Computed values

Task: estimate the PBE+D3(BJ) result for TiMoS₄ in P6̄m2.
Answer: volume per atom 17.7 Å³ per atom

Task: estimate the PBE result for ZnPdO₂ in Pmna (biaxially strained by +1% in the (010) plane).
Answer: maximum distance from Zn to its first-shell neighbors 2.047 angstrom and strain perpendicular to the (010) plane -1.585 %

Task: estimate the HSE06 result for a sheet of As₂Te₃ (uniaxial Δa/a_0 = +1.5% at fixed transverse dimensions, with a the shortest lattice vector).
Answer: calculated minimum direct band gap 1.199 eV

Q: What does r2SCAN give for Au₄N₃Cl₃ in C2?
A: The formation energy per atom is 0.76 eV per atom.

Task: estimate the PET-OMat-S (machine-learned potential) result for WMoO6 in P4/mmm.
Answer: volume per atom 14.1 Å³ per atom

Task: estimate the PBEsol result for CoRuNi2Ge4 in Pm.
Answer: formation energy per atom -0.34 eV per atom

Q: What does r2SCAN give for RuPd2NiGe2 in P-4m2 (-0.5% biaxial strain in the (001) plane)?
A: The volume per atom is 14.3 Å³ per atom.

Q: What does PBEsol give for Li₂PtF₆ in P4₂/mnm (biaxially strained by +2% in the (001) plane)?
A: The calculated minimum direct band gap is 2.405 eV.

Task: estimate the GFN1-xTB (tight binding) result for ordered W₀.₅Mo₀.₅S₁.₅Se₀.₅ in P3m1 (biaxially strained by +0.5% in the (0001) plane).
Answer: energy difference ΔE with respect to the unstrained lattice 0.553 meV per atom and average in-plane stress (σ_xx + σ_yy)/2 (tensile > 0) 0.992 GPa

Q: What does LDA give for cubic HfO2 in Fm-3m?
A: The m_e* is 0.79 mₑ.

Task: estimate the EAM (force field) result for PdCo₅ in P6̄m2.
Answer: lowest q = 0 optical phonon frequency ν_opt (minus sign if imaginary) 58.80 1/cm

As measured, BP (F-43m) has a smallest direct gap of 4.25 eV (film, photo- and electroreflectance).
Q: What does HSE06 give for wurtzite BP in P63mc (-1.5% uniaxial strain along [11-20])?
A: The calculated minimum direct band gap is 3.450 eV.

Q: What does PBEsol give for Ti₈Al₂C₃N₃ in P3̄m1 (fixed Hf₈Al₂C₃N₃ cell) (remark: doubtful: the average over energy may be far from the value at the Fermi level itself, and can even change the other way)?
A: The average DOS within approximately ±0.4 eV of the Fermi level is 0.477 states/eV per atom.

Q: What does LDA give for MgZn₂O₃ in C2/m?
A: The m_e* is 0.25 mₑ.

Task: estimate the MACE-MPA-0+D3(BJ) (machine-learned potential) result for Ti3AlN in Pm-3m.
Answer: volume per atom 13.6 Å³ per atom

Experimentally, NaSnN (P63mc) has a = 3.331, c = 10.892 Å (220 K, diffraction).
Task: estimate the PBEsol result for NaSnN in P6₃mc.
Answer: crystallographic density D_x 4.974 g/cm³, mean nearest-neighbour (NN) spacing 2.295 angstrom, lattice parameter a 3.321 angstrom, c-axis lattice parameter 10.88 angstrom and avg. NN distance at the N site (3 neighbors) 2.199 angstrom